First-principles data

Formula & Symmetry & Case & expt. & Functional & Remark & Result \\
\hline
Co$_3$PdSiGe$_3$ (010) surface & #8 & 7.1 Å film & - & PBEsol & - & work function 4.74 eV \\
ScGa2AlN4 & Cmmm & Ti substituting for Ga, 1 in 8 & - & PBEsol & - & substitution energy -2.63 eV \\
In3Ga4P6As & Imm2 & Si substituting for P (site 3 of 6), 1 in 12 & - & r2SCAN+rVV10 & - & substitution energy 1.91 eV \\
W$_3$MoS$_4$Se$_4$ & #6 & - & - & B3PW91 & - & median energy of the optical transitions 5.499 eV \\
Rh$_5$Y$_2$P$_2$ & #123 & neutral H at an interstitial site (H$_{i}$), 36-atom cell, from the pure elements & - & r2SCAN & - & defect formation energy -0.07 eV \\
FeTlO3 & R-3 & - & - & r2SCAN & not the ground state; doubtful & lattice constant c 20.88 Å \\
Cu$_2$MnO$_5$ & #12 & - & - & HSE06 & - & density of states within about 0.4 eV of the Fermi level 0.240 states/eV per atom \\
V$_2$MgO$_4$ & #141 & - & ordered moment 0.7 μB (for V, neutron diffraction) & BEEF-vdW & - & density of states within about 0.4 eV of the Fermi level 0.608 states/eV per atom; largest spin moment on one atom 1.657 μB \\
ZnHgCd$_2$Te$_4$ & #38 & - & - & PBEsol & - & calculated band gap 0.26 eV \\
Al$_2$PAs (110) surface & #122 & 7.9 Å film & - & HLE16 & - & calculated band gap 2.15 eV \\
BiGa$_2$Mg$_4$SbN$_8$ & #6 & - & - & optB88-vdW & doubtful & hole mass (harmonic mean over directions) 1.600 m_e \\
Ru$_2$MnSb & #225 & Co-for-Mn substitution (Co$_{Mn}$), 1 in 8 & - & PBEsol & - & substitution energy 0.77 eV \\
Zn$_6$Pd$_5$ & #12 & Pt-for-Pd substitution (Pt$_{Pd}$) (site 3 of 3), 1 in 15 & - & rev-vdW-DF2 & doubtful: it includes the strain energy of another functional's geometry & substitution energy -0.01 eV \\
Pd$_9$Cr$_2$Sb & #123 & - & - & PBEsol+DMFT & - & largest lasting moment of a d shell in the paramagnet 4.290 μB; largest instantaneous moment of a d shell 4.385 μB \\
CoRh$_2$ & #164 & - & - & PET-OMat-S (machine-learned potential) & - & lowest optical phonon at the zone centre (negative if imaginary) 70.35 cm⁻¹ \\
NaO (110) surface & #64 & 4.3 Å film & - & r2SCAN+D3(BJ)-ATM & - & surface energy 0.73 J/m² \\